DFT results

Formula	Space group	Case	Method	Result	lab value
HfCuSiAs	P4/nmm	gap: HSE06	r²SCAN, with independent particles	thickness for OD 3 at 193 nm 40 nm; film RI at 193 nm 2.00; k_film(193 nm) 2.65	-
α-Li₃BN₂	-	-	HSE06	average volume per atom 9.2 Å³/atom	volume = 9.45 Å³/atom (diffraction)
zircon LuVO₄	-	-	Boltzmann equation in r²SCAN	ratio of coherence conductivity κc to total lattice thermal conductivity κL at 300 K (BTE with the r2SCAN functional) 5.00 %; κph anisotropy (most conductive over least conductive direction) at T = 300 K in r2SCAN 1.2; κ_lat along the lowest-conductivity axis (T = 300 K, r²SCAN) 6.42 W/m·K; mean relative phonon linewidth at 300 K (r2SCAN) 2.3 %; r2SCAN BTE lattice thermal conductivity at 300 K, averaged over x, y and z 6.84 W/m·K	thermal conductivity = 9.77 W/(m K) (zircon type, along c)
Tb₂FeCo₂	Cmce	-	r²SCAN	bulk modulus 88 GPa	-